{"compound": "Ti₂NbTaC₂", "space_group": "P3m1, no. 156", "method": "HSEsol", "calculated VBM–CBM gap [eV]": 0.00}
{"compound": "MnGe2I6", "space_group": "C2/m", "system": "on the lattice of MgGe2I6", "method": "rVV10", "magnetization M [μB/atom]": 0.56}
{"compound": "CmPd2", "space_group": "Fd-3m", "method": "DFT (r2SCAN)", "remark": "not the ground state", "ΔEf [eV atom⁻¹]": -0.83}
{"compound": "CuFeSb", "space_group": "P4/nmm", "method": "PET-OMat-S (machine-learned potential)", "ΔEf [eV atom⁻¹]": 0.04}
{"compound": "SnNa₂GeCl₆", "space_group": "R3, no. 146", "method": "EV93", "remark": "doubtful", "mean electronic dielectric constant ε∞": 3.305, "direction-averaged n(0)": 1.818}
{"compound": "CdSiN₂", "space_group": "I4̄2d, no. 122", "system": "at a pressure of 2 GPa", "method": "DFT (r2SCAN)", "mean atomic volume [A^3/atom]": 11.7}
{"compound": "Hf₃C₂", "space_group": "P3̄m1, no. 164", "method": "hybrid DFT (HSE06)", "lowest q = 0 optical phonon frequency ν_opt (minus sign if imaginary) [cm-1]": 93.15}
{"compound": "PbPtS2Se2", "space_group": "Imm2", "method": "PET-OMat-S (machine-learned potential)", "ΔEf [eV atom⁻¹]": -0.21}
{"compound": "Ti₄S₃O₃", "space_group": "C2, no. 5", "method": "AM05+U", "magnetization M [μB/atom]": 0.35}
{"compound": "AgMg₃Ca₂", "space_group": "R3̄m, no. 166", "method": "DFT (r2SCAN)", "ρ(300 K) [μΩ cm]": 8.7}
{"compound": "Hg₂Li₂PSb", "space_group": "R3m, no. 160", "system": "under uniaxial strain of -1% in the [11̄00] direction", "method": "HISS+SOC", "energy relative to the unstrained structure [meV per atom]": 0.464, "σ_uniaxial (tensile > 0) [GPa]": -0.714}
{"compound": "VGe2", "space_group": "I4/mmm", "method": "DFT (LDA)", "ΔEf [eV atom⁻¹]": -0.22}
{"compound": "Rh₃V", "space_group": "P6₃/mmc, no. 194", "method": "DFT (r2SCAN)", "phonon-induced electrical resistivity parallel to the basal plane at 300 K [μΩ cm]": 13.21, "phonon contribution to the c-axis resistivity at 300 K [μΩ cm]": 11.55, "electron-phonon coupling constant λ": 0.312, "average distance an electron travels between collisions at 300 K [nm]": 8.945}
{"compound": "wurtzite ZnS", "system": "+2.25% shear, axes [0001] and [11̄00]", "expt.": "unstrained ZnS (F-43m): static permittivity 8.9 (300 K, oscillator fit to infrared reflectivity)", "method": "DFT (PBEsol)", "static relative permittivity": 8.8}
{"compound": "WZnRa₂O₆", "space_group": "Fm3̄m, no. 225", "method": "PET-MAD-S 1.6 (machine-learned potential)", "lowest q = 0 optical phonon frequency ν_opt (minus sign if imaginary) [cm-1]": 112.4}
{"compound": "Al₃InPSb₃", "space_group": "R3m, no. 160", "method": "hybrid DFT (HSE06)", "mean atomic volume [A^3/atom]": 28.2}